Computed values

2H-SiC(11-20) slab [P63mc], 10.8 Å thick hydrogen-passivated film by PBE -> ionization energy 5.0 eV
AlInN2 [P-4m2] by r2SCAN -> volume 13 Å³/atom
RuCo5Al6 [P4/mmm], cobalt-site iron (Fe_Co) (site 1 of 3), 1 of 10 replaced by PBE -> density of states within about 0.4 eV of the Fermi level 0.450 states/eV per atom
Si3C2Ge [P3m1], Sb substituting for Ge, 1 in 4 by PBE+D3(BJ) -> density of states within about 0.4 eV of the Fermi level 0.177 states/eV per atom
Fe2Pt3Ni3 [P4mm] by PBEsol -> lattice constant a 3.745 Å, lattice constant c 7.169 Å
YInAlN3 [Cm] by r2SCAN -> mean electron effective mass 0.35 m_e
ZrMoS4 [Pmma] by vdW-DF-cx -> density of states within about 0.4 eV of the Fermi level 0.556 states/eV per atom
YBiI6 [R3] by LDA (remark: doubtful: it includes the strain energy of another functional's geometry) -> formation energy -1.3 eV/atom
AlOCl [Pmmn], N substituting for O, 1 in 8 by r2SCAN+D3(BJ) -> substitution energy 5.5 eV
SnGeSi10 [Cm], neutral Si vacancy (site 2 of 6), 36-atom cell by PBE0 -> net spin moment of the cell 0.000 μB, largest spin moment on one atom 0.000 μB
MoSe2 [P63/mmc], Fe substituting for Mo, under -3% of biaxial strain in the (0001) plane, 1 in 8 by HSEsol -> largest spin moment on one atom 2.999 μB
hcp Co [P63/mmc] by PBE -> density of states within about 0.4 eV of the Fermi level 0.966 states/eV per atom, spin polarisation near the Fermi level -47.48 %, largest spin moment on one atom 1.616 μB; vs expt.: ordered moment = 1.71 μB (powder, for Co)
lautite (CuAsS), neutral arsenic vacancy (V_As), supercell size: 24 atoms, reference: pure elements by optB88-vdW (remark: doubtful: it includes the strain energy of another functional's geometry) -> formation energy 0.9 eV
GeAlAsSe(110) slab [P4/mmm], 10.9 Å slab by optB88-vdW -> density of states within about 0.2 eV of the Fermi level 0.205 states/eV per atom
CrNbSe4 [Pmn21], sheet, 1 layer by PBE -> density of states within about 0.2 eV of the Fermi level 0.349 states/eV per atom, spin polarisation near the Fermi level 8.75 %, largest spin moment on one atom 2.869 μB
Li2Zn2PAs [R3m] by PET-OMat-S (machine-learned potential) -> formation energy -0.5 eV/atom
BN [Fmm2], sheet, 3 layers by rSCAN -> electron affinity 1.7 eV; vs expt.: BN (cubic, F-43m): electron affinity = -0.3 eV
monoclinic NiWO4 by PBEsol -> lattice constant a 4.527 Å, lattice constant b 5.618 Å, lattice constant c 4.889 Å, density 8.188 g/cm³, mean distance to the nearest neighbour 1.875 Å, β of the conventional cell 90.14 °; vs expt.: a = 4.6, b = 5.666, c = 4.912 Å (powder X-ray diffraction, on the paper's own axes)
In2PSb(11-20) slab [R3m], 6.7 Å slab by PBE -> ionization energy 4.9 eV
AgAl [R-3m] by PET-OMat-S (machine-learned potential) -> volume 17 Å³/atom; vs expt.: volume = 17.18 Å³/atom (diffraction)
Sn4GeSeTe4 [Cm] by RPBE -> computed gap between filled and empty levels 0.147 eV
GaTe, sheet by HSE06@PBE -> computed band gap 2.2 eV
Fe4Ni [I4/m] by PET-OMat-S (machine-learned potential) -> bulk modulus 158 GPa; vs expt.: Fe0.8Ni0.2 (alloy, ε (hcp), P63/mmc): bulk modulus = 171.8 GPa (high-pressure phase, extrapolated to zero pressure, diamond-anvil XRD)
RbInS2 [I4/mcm], neutral sulfur vacancy (V_S), 32-site supercell by HSE06@PBE -> computed widest gap near the Fermi level 2.174 eV, computed gap between filled and empty levels 2.174 eV